Q: What does HSE06@PBE give for ordered Sn0.5Ge0.5O2(100) surface (space group Pmn2_1) (film thickness 4.6 Å)?
A: The calculated band gap is 1.49 eV.

Task: estimate the HSE06 hybrid DFT result for Ge3STe2(010) surface (space group Cm) (film thickness 4.0 Å).
Answer: calculated band gap 1.19 eV

Q: What does MS2 give for Na3PSe4 (space group P-421c)?
A: The calculated band gap is 1.64 eV.

Q: What does HSE06@PBE give for the (010) surface of Ta2O5 (space group Cmmm) (19.5 Å film)?
A: The calculated band gap is 2.83 eV.
Experiment gives bulk Ta2O5 (phase not stated) a band gap of 4.2 eV (300 K).

Q: What does optB86b-vdW give for ordered Ta0.25Nb0.75O2 (space group Pmmm)?
A: The calculated band gap is 0.00 eV.

Task: estimate the B3LYP result for K2BiSbF12 (space group Cmmm).
Answer: calculated band gap 5.52 eV

Task: estimate the LAK result for the (100) surface of RbTlO (space group P4/nmm) (12.7 Å film).
Answer: calculated band gap 0.74 eV

Task: estimate the DFT (PBE) result for ordered Sc0.5Al0.5N(11-20) surface (space group R-3m) (film thickness 6.1 Å).
Answer: calculated band gap 1.29 eV

Task: estimate the DFT-LDA result for a sheet of α-SnO (space group P4/nmm) (3 layers).
Answer: calculated band gap 0.53 eV
In the lab, SnO (P4/nmm) shows an optical gap of 4.2 eV (nanostructure, 1 layer, electron energy-loss onset).

Q: What does PBE+D3(BJ) give for ordered Mg0.4Zn0.6S(11-20) surface (space group R3m) (film thickness 7.7 Å)?
A: The calculated band gap is 2.87 eV.

Q: What does DFT-LDA give for Ge2SSe (space group Pmc21)?
A: The calculated band gap is 0.84 eV.
Experiment gives Ge2SSe (alloy, Pnma) a band gap of 1.28 eV (optical absorption).

Task: estimate the DFT (PBEsol) result for the (001) surface of ZnSb2O6 (space group P42/mnm) (4.7 Å film).
Answer: calculated band gap 0.98 eV
As measured, bulk ZnSb2O6 (tri-rutile, P42/mnm) has a band gap of 3.38 eV (single crystal, optical absorption).

Task: estimate the DFT-LDA result for a (110) slab of NiH (nickel monohydride) (space group Fm-3m) (film thickness 11.7 Å).
Answer: calculated band gap 0.00 eV

Q: What does HSE06@PBE give for a two-dimensional (2D) nanosheet of In2GaSe2S?
A: The calculated band gap is 2.58 eV.

Q: What does HSE06 hybrid DFT give for NiNbO4 (space group P2/c)?
A: The calculated band gap is 1.61 eV.

Q: What does HSE06@PBE give for ordered CsHgSbSe1.5S1.5 (space group Cm)?
A: The calculated band gap is 1.65 eV.

Q: What does HSE06@PBE give for α-lithium metaaluminate(11-20) surface (film thickness 7.1 Å)?
A: The calculated band gap is 4.90 eV.

Q: What does DFT (PBEsol) give for AlIn5As6(010) surface (space group Cm) (film thickness 12.7 Å)?
A: The calculated band gap is 0.74 eV.

Task: estimate the DFT (PBEsol) result for ordered Ba0.25Sr0.75F2 (space group Pm-3m).
Answer: calculated band gap 6.54 eV

Task: estimate the vdW-DF-cx result for a sheet of WSSe (space group P-3m1) (1 layer).
Answer: calculated band gap 1.79 eV
Measurements on WSSe (P3m1) find an optical gap of 1.9 eV (film, 1 layer, 0 K, photoluminescence).

Q: What does DFT (PBE) give for ordered Hf0.5Ti0.5O2(100) surface (space group Pmma) (film thickness 3.9 Å)?
A: The calculated band gap is 2.72 eV.
When Hf0.5Ti0.5O2 (orthorhombic, Pbcn) is measured, the optical gap is 3.42 eV (film, annealed, indirect allowed transition, XPS Hf:Ti 0.38:0.62, optical absorption).

Q: What does HSE06 hybrid DFT give for the (110) surface of CsCl-type CsH (space group Pm-3m) (5.4 Å film)?
A: The calculated band gap is 2.75 eV.
Experiment gives CsH (Fm-3m) a band gap of 4.4 eV (at zero pressure).

Q: What does r2SCAN meta-GGA give for the (110) surface of YSc2N3 (space group I4/mmm) (4.6 Å film)?
A: The calculated band gap is 0.78 eV.

Q: What does r2SCAN meta-GGA give for NiAl7 (space group P-6m2)?
A: The calculated band gap is 0.00 eV.

Q: What does HSE06@PBE give for MoSSe (space group Cm)?
A: The calculated band gap is 1.19 eV.
When MoSSe (P3m1) is measured, the band gap is 1.96 eV (film, 1 layer, 13 K, scanning tunnelling spectroscopy).

Task: estimate the GW (G0W0@PBE) result for InGaAl2N4 (space group Pm).
Answer: calculated band gap 2.83 eV

Q: What does LDA (VWN) give for La2YS3 (space group Immm)?
A: The calculated band gap is 0.00 eV.

Q: What does DFT-LDA give for ZrMoTeO8 (space group P3m1)?
A: The calculated band gap is 3.11 eV.

Q: What does PBEsol+D3(BJ) give for a two-dimensional (2D) nanosheet of LiBiBr4 (space group C2/m) (1L)?
A: The calculated band gap is 2.44 eV.

Task: estimate the r2SCAN meta-GGA result for a (110) slab of InSb (indium(III) antimonide) (film thickness 4.7 Å).
Answer: calculated band gap 1.26 eV
Experimentally, bulk InSb (sphalerite, F-43m) has a band gap of 0.17 eV (300 K, direct).

Q: What does HSE06@PBE give for ordered Na0.5Li0.5SbSe2(010) surface (space group Cm) (film thickness 11.5 Å)?
A: The calculated band gap is 0.91 eV.

Task: estimate the HSE06@PBE result for ZrPbO4 (space group I41/amd).
Answer: calculated band gap 2.31 eV